DFT-PBEsol gives a neutral Mg-on-Sn antisite in Mg2YSnN (P4/mmm) (30-atom cell, from the pure elements) a formation energy of 2.20 eV.
DFT-r2SCAN gives a (0001) slab of Fe (ca. 8 Å thick) a magnetic moment of 2.70 μB/atom.
DFT-r2SCAN predicts that TiRhCuAl (F-43m) has a lattice constant a of 6.047 Å.
DFT-HSE06 gives the (11-20) facet of CdS (R3m) (6.2 Å thick) an ionization potential of 6.61 eV. Measurements on CdS (P63mc) find an ionisation energy of 7.26 eV (photoemission).
SevenNet-0 (machine-learned potential) gives neutral antisite scandium on the zirconium sublattice (Sc<sub>Zr</sub>) in ZrScMg (P4/nmm) (24-atom supercell, elemental reference states) a formation energy of 0.02 eV.
r2SCAN+rVV10 predicts that murdochite-type MnMg<sub>6</sub>O<sub>8</sub> has a largest spin moment on one atom of 2.844 μB.
PET-MAD-S 1.6 (machine-learned potential) gives Cu<sub>4</sub>Ti<sub>3</sub>Si<sub>2</sub> (P-62m) a formation energy of -0.45 eV/atom.
DFT-r2SCAN predicts that YZn2Ga2 (Fmmm) has a lattice constant a of 5.761 Å, a lattice constant b of 5.764 Å, a lattice constant c of 10.78 Å, a density of 6.665 g/cm³, a mean distance to the nearest neighbour of 2.583 Å and a mean distance from Y to its 16 nearest neighbours of 3.246 Å.